First-principles data

Calculations on orthorhombic NdMnO$_3$ with r²SCAN (remark: 4f moments left out) yield a largest atomic moment of 3.39 μB, a magnetisation of 0.79 T, a size of the spin polarisation at Fermi level of 100 % and a lead of parallel spins over the best other order of 12 meV per magnetic atom. In experiments on it, the ordered moment is 3.22 μB (for Mn, 1.5 K, neutron powder diffraction).
Calculations on YCuSe$_2$ [P2$_1$/c] with r²SCAN yield an energy of formation of -1.42 eV/atom.
Calculations on Lu$_2$MoO$_6$ [C2/c] (gap: HSE06, wavelength: 589, thickness: 500) with r²SCAN yield a calculated Kane energy of the transition across the least direct gap of 0.00 eV.
With r²SCAN, we obtain for the (0001) face of Ni$_2$HfSb [P6$_3$/mmc] (non-spin-polarized) (remark: perhaps lowered by a distortion) a surface energy of 0.70 J/m2.
Calculations on Sr3MgSi2O8 [C2/c] with HSE yield a calculated band gap of 6.62 eV. Experiment gives Sr3MgSi2O8 (monoclinic P21/a, P21/c) a band gap of 5.96 eV (powder, diffuse reflectance spectroscopy).
Calculations on F40Ga7RuSn8 [P-1, no. 2] with r²SCAN yield a bulk modulus of 26 GPa.
Calculations on the (1 1 $\bar{1}$) face of Ge$_5$Te$_6$ [C2/m] with r²SCAN yield a surface energy of 0.15 J/m2.
With the study of a defect (r²SCAN, against HSE06's band edges), we obtain for a phosphorus substitutional on selenium (P$_{\mathrm{Se}}$) in Be$_4$Te$_3$Se [P$\bar{4}$m2] a defect's formation energy in mid-gap, under the growth that favours it of -0.03 eV.
Calculations on the (30$\bar{3}$1) face of YNi$_6$Ge$_4$ [P$\bar{6}$m2] (non-spin-polarized) with r²SCAN yield a surface energy of 1.53 J/m2.
With the study of doping limits (r²SCAN, against HSE06's band edges), we obtain for 15R-ZnS [R3m] a n-type doping limit below the conduction-band bottom of 0.201 eV and a p-type doping limit above the valence-band top of -0.37 eV.
Calculations on ZnBeO$_2$ [I$\bar{4}$2d] with G0W0 from r²SCAN (with r²SCAN's spin-orbit coupling added) yield a calculated least direct gap by G0W0 with spin-orbit coupling of 5.51 eV and a calculated excess of the least direct gap over the band gap by G0W0 with spin-orbit coupling of 0.00 eV.
With r²SCAN, we obtain for the (1 1 0) face of Y$_{12}$Ni$_6$Bi [Im$\bar{3}$] (remark: on (110), C next to Y, H to Ni and Y) a barrier to splitting adsorbed CH4 in r2SCAN of 0.75 eV, a barrier to splitting gaseous CH4 in r2SCAN of 0.56 eV, an energy of CH4's fragments side by side in r2SCAN of -1.30 eV and a transition-state energy for splitting CH4 in r2SCAN of 0.56 eV.
With r²SCAN+rVV10, we obtain for Sr$_3$Si$_2$As$_4$ [C2/c] a volume of 26.7 Å³/atom. In experiments on it, the volume is 26.78 Å³/atom (diffraction).
With r²SCAN, we obtain for the (11-26) surface of Cd2Al2O5 [R3m] a surface energy of 0.55 J/m2.
Calculations on LaCoN$_3$ [C2/m] with r²SCANh yield a calculated band gap of 1.43 eV.
With r²SCAN, we obtain for In$_4$Sb$_3$N [P$\bar{4}$3m] a shear modulus of 13 GPa and a Young's modulus of 36 GPa.